First-principles data

Within vdW-DF-cx, TiW3 (Fm-3m) is found to have an electronic DOS in a window of about ±0.4 eV centered on the Fermi energy of 0.803 states/eV per atom.

Within rev-vdW-DF2, the neutral Pt vacancy (site 4 of 4) in AgPt9Y2 (P4/mmm, No. 123) (24-atom supercell, elemental reference states) (remark: doubtful: it includes the strain energy of another functional's geometry) is found to have a defect formation enthalpy ΔH_f of 1.25 eV.

iridium diphosphide(010) (P21/c, No. 14) (d_slab = 11.6 Å) was studied in r²SCAN, where its surface energy σ equals 1.87 J m⁻².

Within mBEEF, a substitutional Ta impurity at the Al site in rhombohedral lanthanum aluminum oxide (sublattice concentration 1/8) is found to have a total spin moment per cell of 1.999 μ_B.

Within PBEsol+DMFT, Ni5Pt6Si (Cmmm, No. 65) is found to have a maximum long-time d-shell magnetic moment in the paramagnetic phase of 0.403 μ_B, a maximum instantaneous local moment of a d shell of 1.065 μ_B and a m*/m_band of 1.826.

When undoped TeO2 (α, P41212) is measured, the optical gap is 3.75 eV. A substitutional Pd impurity at the Te site in paratellurite (tellurium(IV) oxide) (sublattice concentration 1/8) was studied in RS-DDH (remark: doubtful), where its calculated max. energy gap near E_F equals 2.070 eV.

The (10-10) surface of YAu4Zn3 (R-3m) (6.4 Å film) was studied in GGA-PBEsol, where its surface energy σ equals 1.15 J m⁻².

Within r²SCAN, Mo2TaB2(100) (P4/mbm, No. 127) (d_slab = 9.1 Å) is found to have an avg. NN distance r_NN of 2.139 Å, a geometric slab thickness excluding atomic radii of 7.739 Å and a separation of the closest pair of atoms of 1.782 Å.

Within HSE, Hg2Cd3Se5 (R3m, No. 160) is found to have a lattice constant a of 4.357 Å, a cell parameter along the c axis of 53.26 Å, a ρ of 6.448 g cm⁻³, an avg. NN distance r_NN of 2.664 Å and a separation of the closest pair of atoms of 2.661 Å.

Experimentally, PbTiO3 (P4mm) has a volume of 12.68 Å³/atom (298 K, diffraction). Within GGA-PBEsol, tetragonal lead titanium oxide (P4mm, No. 99) is found to have a V/N of 12.6 A^3/atom.

The (10-10) surface of CaCu2Al (P63/mmc) (3.6 Å film) was studied in LDA, where its WF equals 2.74 eV.

Within r²SCAN, a (110) thin film of In3Zr5 (film thickness ca. 8 Å, Miller indices {101} in the underlying tetragonal lattice, Sn substitution at the outermost In positions) is found to have an electronic DOS in a window of about ±0.2 eV centered on the Fermi energy of 1.074 states/eV per atom.

Within r²SCAN+SOC, Ga3Mg(111) (Pm-3m, No. 221) (d_slab = 4.8 Å) is found to have a WF of 3.96 eV.

SnCuPd(001) (I4/mmm, No. 139) (d_slab = 20.3 Å) was studied in r²SCAN, where its surface energy σ equals 0.81 J m⁻².

Within HSE, SnWS4 (Pmmn, No. 59) is found to have a calculated band-gap energy of 0.00 eV.

Sc3P2 (Pnma, No. 62) was studied in HSE, where its calculated band-gap energy equals 0.00 eV.

Al5P2As3(100) (C2, No. 5) (d_slab = 13.3 Å) was studied in r²SCAN, where its surface energy σ equals 1.68 J m⁻².

Within PET-OMat-S (machine-learned potential), Li3ClI2 (Imm2, No. 44) is found to have a formation energy of -1.54 eV atom⁻¹.

Within r²SCAN, AlGaIr2Ca2 (C2/c, No. 15) is found to have an electronic DOS in a window of about ±0.4 eV centered on the Fermi energy of 0.377 states/eV per atom.

Within BEEF-vdW, the (010) surface of NbMo5 (C2/m) (4.5 Å film) (remark: doubtful: it includes the strain energy of another functional's geometry) is found to have a surface energy σ of 2.80 J m⁻².

Cu2La2O5(010) (Pbam, No. 55) (d_slab = 5.2 Å) was studied in HSE (remark: doubtful: it includes the strain energy of another functional's geometry), where its surface energy σ equals 0.53 J m⁻².

Within LDA, a two-dimensional structure of diindium pentatelluride (C2/m, No. 12) (N = 3 layers) is found to have a conduction band minimum below the vacuum level of 4.33 eV.

Rh4VMg3(10-10) (R-3m, No. 166) (d_slab = 3.7 Å) was studied in r²SCAN, where its surface energy σ equals 1.98 J m⁻².

VCsAs2S7 (C2, No. 5) was studied in r²SCAN, where its magnetization M equals 0.18 μB per atom.

Within LDA, Cu8Ge(100) (I4/mmm, No. 139) (d_slab = 11.4 Å) (remark: doubtful) is found to have an electronic DOS in a window of about ±0.2 eV centered on the Fermi energy of 0.292 states/eV per atom.

In substituting for Al in V2Rh9Al (P4/mmm) (1 in 4) was studied in r²SCAN, where its lattice constant a equals 3.790 Å, its cell parameter along the c axis equals 11.40 Å, its mean distance between the dopant and its 12 nearest neighbours equals 2.765 Å and its relative variation of the volume per atom equals 0.899 %.

Pb substituting for Zr (site 3 of 4) in HfZr4CN4 (I4mm) (1 in 20) was studied in GGA-PBEsol, where its substitution energy E_sub equals 7.14 eV.

A sheet of InSnSe3 (P-31m) (1 layer) was studied in r²SCAN+D3(BJ), where its conduction band minimum below the vacuum level equals 4.68 eV.

Within GGA-PBEsol, the neutral Pt vacancy (site 3 of 4) in SnPt9Mg2 (P4/mmm, No. 123) (supercell size: 24 atoms) is found to have an electronic DOS in a window of about ±0.4 eV centered on the Fermi energy of 0.706 states/eV per atom.

Within HSE, the neutral Ga vacancy (site 1 of 4) in AlGa4In3Sb8 (Cm, No. 8) (48-atom supercell, elemental reference states) (remark: doubtful: it includes the strain energy of another functional's geometry) is found to have a defect formation enthalpy ΔH_f of 3.04 eV.

Within GGA-PBEsol, a substitutional Fe impurity at the Co site (6-fold site) in Al5Co2 (P63/mmc, No. 194) (sublattice concentration 1/8) is found to have an electronic DOS in a window of about ±0.4 eV centered on the Fermi energy of 0.383 states/eV per atom.

ZnMgCaGe2 (F222, No. 22) was studied in GGA-PBEsol, where its V/N equals 20.2 A^3/atom.